| Compound | Symmetry | System | Functional | Remark | Volume [Å³ per atom] | expt. |
|---|---|---|---|---|---|---|
| ordered W0.75Mo0.25O3 | I4mm, No. 107 | biaxially strained by -3% in the (001) plane | GGA-PBEsol | - | 13.6 | - |
| IrCo3Si4 | R3, No. 146 | - | GGA-PBE | - | 11.6 | - |
| rock-salt SrTe | - | - | GGA-PBEsol | - | 36.0 | - |
| Cd4PbSrO6 | Cmmm, No. 65 | - | GGA-PBE | - | 17.1 | - |
| ordered SrHf0.5Zr0.5O3 | I4/m, No. 87 | - | SevenNet-0 (machine-learned potential) | - | 14.2 | - |
| Ir | P63/mmc | - | r2SCAN+rVV10 | - | 14.3 | Ir (Fm-3m): volume 14.15 Å³/atom (diffraction) |
| 2H-SiC | P63mc, No. 186 | at 12 GPa, starting from the wurtzite structure | GGA-PBEsol | - | 9.8 | SiC (P63mc) at ambient pressure: volume 10.34 Å³/atom (diffraction) |
| Pb2Pd | I4/mcm, No. 140 | under 2 GPa | EAM (force field) | doubtful: it relaxed to a cell whose proportions differ from the given one's by over 8% | 24.3 | Pb2Pd (I4/mcm) at ambient pressure: volume 22.95 Å³/atom (diffraction) |
| ScGe2SbTe5 | P3m1, No. 156 | biaxially strained by -2.4% in the (0001) plane | rVV10 | - | 29.6 | - |
| Sn2Ni2CuAg3 | P-4m2, No. 115 | biaxially strained by +0.8% in the (001) plane | SevenNet-0 (machine-learned potential) | - | 16.2 | - |
| Pb2TiZrO6 | P4/mmm | - | SevenNet-l3i5 (machine-learned potential) | - | 13.7 | - |
| Sc3InAlN5 | R3m | +3.6% biaxial strain in the (0001) plane | PET-OMat-S (machine-learned potential) | - | 11.8 | - |
| antifluorite Li2Te | Fm-3m, No. 225 | - | r2SCAN+D3(BJ) | - | 22.4 | volume 22.93 Å³/atom (diffraction) |
| alpha-SnO | - | +2.4% [001] uniaxial strain | LDA | - | 16.6 | unstrained SnO (P4/nmm): volume 17.48 Å³/atom (diffraction) |
| Ge3SeTe2 | P-3m1, No. 164 | - | GGA-PBEsol | - | 24.2 | - |
| Ru3WO8 | Pmmm, No. 47 | biaxially strained by +0.5% in the (001) plane | LDA | - | 10.4 | - |